Simulation summary

A15 Nb$_{3}$Pb / OFR2 / volume 18.9 Å³ per atom [measured: volume 18.30 Å³/atom (diffraction)]
lutetium nickel borocarbide [I4/mmm, no. 139] / PBE / volume 10.6 Å³ per atom